monoclinic SnIn₂Zn₆Sc₆ (No. 12) was studied in DFT (r2SCAN), where its volume equals 19.2 Å³/atom.
Zr2Co4MgZn (Amm2) was studied in PET-OMat-S (machine-learned potential) (remark: without LO-TO splitting), where its top optical phonon equals 339 cm-1.
trigonal Ga₆P₂AsSb₃ (No. 156) (-1% biaxial strain parallel to (0001)) was studied in hybrid DFT (HSE06), where its calculated band gap equals 0.31 eV.
hexagonal CuHfSi (No. 194) was studied in r2SCAN-L, where its volume equals 15.3 Å³/atom.
orthorhombic AlTi₂ (No. 63) was studied in WC, where its volume equals 16.2 Å³/atom.
Within DFT (PBEsol), monoclinic CoAl₇MoNb₂ (No. 8) is found to have an energy of formation of -0.28 eV/atom.
Within hybrid DFT (HSE06), monoclinic AuPtSe₂ (No. 10) (remark: doubtful: it includes the strain energy of another functional's geometry) is found to have an energy of formation of -0.26 eV/atom.
cubic BaKP (No. 216) was studied in CAM-B3LYP, where its volume equals 37.6 Å³/atom.
tetragonal Cu₃Pt₅ (No. 123) was studied in MACE-MPA-0 (machine-learned potential), where its shear modulus (Hill average) equals 69.81 GPa, its Young's modulus (Hill average) equals 187.4 GPa, its elastic constant C11 equals 345.7 GPa, its elastic constant C12 equals 92.71 GPa, its elastic constant C13 equals 169.0 GPa and its elastic constant C33 equals 235.0 GPa.
In5Sb3As2 (C2) was studied in r2SCAN+D3(BJ), where its calculated band gap equals 0.00 eV. Experiment gives InAs0.4Sb0.6 (alloy, F-43m) an optical gap of 0.1 eV (298 K, approximate composition of gap minimum; may be raised by Moss-Burstein shift, optical absorption).
naphthalene (C₁₀H₈) was studied in B3PW91, where its calculated band gap equals 4.29 eV. In the lab, it shows an optical gap of 3.9 eV (lowest singlet exciton).
Within DFT (LDA), C12H4F4Cl2O2 (P-1) (at 1 GPa) is found to have a calculated smallest direct gap of 1.141 eV.